1. cubic V4GaSe8, Fe substituting for vanadium, 6.25% Fe substitution: LDA density of electronic states g(E) within roughly 0.4 eV on either side of the Fermi level 0.688 states/eV per atom, electron spin polarization in an energy window around E_F -3.57 %, net μ_spin per cell 3.624 μ_B, largest single-site spin moment (m_max) 0.695 μ_B
2. Nb5SeO (space group Cmmm, #65): r2SCAN+rVV10 density of electronic states g(E) within roughly 0.4 eV on either side of the Fermi level 0.664 states/eV per atom
3. SrPd2Ga3 (space group P6/mmm, #191): r²SCAN density of electronic states g(E) within roughly 0.4 eV on either side of the Fermi level 0.452 states/eV per atom
4. La5CuBi3 (space group P63/mcm, #193), Pd substituting for Cu, 1 in every 4 substituted: GAM density of electronic states g(E) within roughly 0.4 eV on either side of the Fermi level 1.380 states/eV per atom
5. ScTiAl6 (space group P4/mmm): r²SCAN density of electronic states g(E) within roughly 0.4 eV on either side of the Fermi level 0.409 states/eV per atom
6. MnB3 (space group C2/m, #12): LDA density of electronic states g(E) within roughly 0.4 eV on either side of the Fermi level 0.410 states/eV per atom, electron spin polarization in an energy window around E_F 1.51 %, largest single-site spin moment (m_max) 0.869 μ_B
7. La6AlBi (space group P4/mmm, #123), In substituting for Al, 1 in every 4 substituted: r²SCAN density of electronic states g(E) within roughly 0.4 eV on either side of the Fermi level 1.178 states/eV per atom
8. Ca2Pt3Cu (space group R-3m, #166): HSE06 density of electronic states g(E) within roughly 0.4 eV on either side of the Fermi level 0.390 states/eV per atom
9. Heusler TiCo2Sn: LDA density of electronic states g(E) within roughly 0.4 eV on either side of the Fermi level 0.789 states/eV per atom, electron spin polarization in an energy window around E_F -13.20 %, largest single-site spin moment (m_max) 0.772 μ_B [expt.: ordered moment 1.03 μB (for Co, Moment per Co)]
10. BaCo2N2 (space group I4/mcm, #140), C substituting for N, 1 in every 12 substituted: optB86b-vdW density of electronic states g(E) within roughly 0.4 eV on either side of the Fermi level 0.351 states/eV per atom
11. Ta6Mo (space group R-3m, #166), Zr substituting for Ta (next to 3 Mo and 11 Ta), 1 in every 24 substituted: GGA-PBEsol density of electronic states g(E) within roughly 0.4 eV on either side of the Fermi level 1.194 states/eV per atom
12. Cu2HgSnS2Te2 (space group Fmm2, #42), Zn substituting for Hg, 1 in every 4 substituted: AM05 density of electronic states g(E) within roughly 0.4 eV on either side of the Fermi level 0.156 states/eV per atom
13. HfAuAg (space group P4/nmm, #129), neutral Ag-on-Au antisite, simulation box of 24 atoms: r²SCAN density of electronic states g(E) within roughly 0.4 eV on either side of the Fermi level 0.381 states/eV per atom
14. Ti5Nb3C2N6 (space group Pm, #6), Sn substituting for Nb (next to 1 C and 5 N), 1 in every 6 substituted: BEEF-vdW density of electronic states g(E) within roughly 0.4 eV on either side of the Fermi level 0.435 states/eV per atom
15. NbMo2Se6, neutral Nb-on-Mo antisite (site 2 of 2) in a sheet, simulation box of 27 atoms: GGA-PBEsol density of electronic states g(E) within roughly 0.4 eV on either side of the Fermi level 0.502 states/eV per atom, net μ_spin per cell 0.000 μ_B, largest single-site spin moment (m_max) 0.000 μ_B
16. Fe3Co2PtNi6 (space group P3m1, #156), Ag substituting for Ni (site 2 of 6), 16.7% Ag substitution: GGA-PBEsol density of electronic states g(E) within roughly 0.4 eV on either side of the Fermi level 1.204 states/eV per atom, electron spin polarization in an energy window around E_F -56.78 %, net μ_spin per cell 14.45 μ_B, largest single-site spin moment (m_max) 2.706 μ_B